| crystal | symmetry | measured | method | V/N [Å³/atom] |
|---|---|---|---|---|
| C36H26Cl2N2O8 | P-1, triclinic | - | r2SCAN+rVV10 | 9.8 |
| BaMg2Sb2 | I4/mmm, tetragonal | BaMg2Sb2 (P-3m1): volume 31.92 Å³/atom (diffraction) | r2SCAN+rVV10 | 30.5 |
| C15H15FN2OS | Cc, monoclinic | - | r2SCAN+rVV10 | 9.0 |
| EuPa2O6 | P-3m1, trigonal | - | r²SCAN | 13.7 |
| Cs3KCd2Cl8 | P-3m1, trigonal | - | r2SCAN+rVV10 | 34.8 |
| Ba3Al2Bi4 | C2/c | - | r2SCAN+rVV10 | 37.8 |
| Ti4AlC2P | P-6m2, hexagonal | - | r²SCAN | 13.3 |
| CaNiH4 | Cmcm, orthorhombic | - | r²SCAN | 8.5 |
| GdIrH3 | Cmcm, orthorhombic | - | r²SCAN | 10.4 |
| Na3Sm2TmS6 | C2/m, monoclinic | - | r²SCAN | 23.1 |
| K3VO3Se | P2_1/m, monoclinic | - | r²SCAN | 22.0 |
| Nb2Ru5Ge | Pbam, orthorhombic | - | r²SCAN | 14.5 |